Simulation summary

| formula | space group | case | functional | remark | result | lab value |
|---|---|---|---|---|---|---|
| Sc9Sb5O5 | P4/n, tetragonal | (100) surface | r2SCAN meta-GGA | on (100), next to Sc | barrier to splitting adsorbed H2 in r2SCAN 0.20 eV; transition-state energy for splitting H2 in r2SCAN -0.03 eV; energy of H2's fragments side by side in r2SCAN -0.90 eV | - |
| La3Ni2Sn3 | Cmcm | - | r2SCAN+rVV10 | - | energy of formation -0.72 eV/atom | - |
| TbNb6Sn6 | P6/mmm | - | r2SCAN meta-GGA | - | bulk modulus 126 GPa | - |
| Cs4KLiGa2F12 | R-3m, rhombohedral | - | G0W0@r2SCAN, before the exciton | - | calculated band gap by G0W0, before the exciton 11.14 eV | - |
| clinoenstatite (magnesium metasilicate) | P2_1/c, monoclinic | Ni at an interstitial site | r2SCAN, against HSE06's band edges | - | defect's donor level, below the conduction-band bottom 2.11 eV; defect's deepest level, from the nearer band edge 3.16 eV | - |
| YZr4Ru5 | P4/mmm, tetragonal | (110) surface | r2SCAN meta-GGA | - | surface energy 2.21 J/m2 | - |
| In3AlO6 | R-3 | - | r2SCAN+rVV10 | - | volume 11.7 Å³/atom | - |
| Ag24NiSb7O32 | C2, monoclinic | - | r2SCAN meta-GGA | the magnetic order is undecided | largest atomic moment 0.17 μB; magnetisation 0.01 T; lead of parallel spins over the best other order 0.0 meV per magnetic atom | - |
| Bi2MoO6 | C2/m | - | r2SCAN+rVV10 | - | volume 13.5 Å³/atom | Bi2MoO6 (Pca21): volume = 13.62 Å³/atom (diffraction) |
| Co4Pd3 | R-3m, rhombohedral | (0001) surface, no spin | r2SCAN meta-GGA | - | surface energy 1.22 J/m2 | - |
| ordered Mg0.2Zn0.8S | Cmc2_1, orthorhombic | (100) surface | r2SCAN meta-GGA | - | ionization energy 6.47 eV | - |
| AcNiAl | P2_13, cubic | - | r2SCAN meta-GGA | - | shear modulus 26 GPa; Young's modulus 70 GPa | - |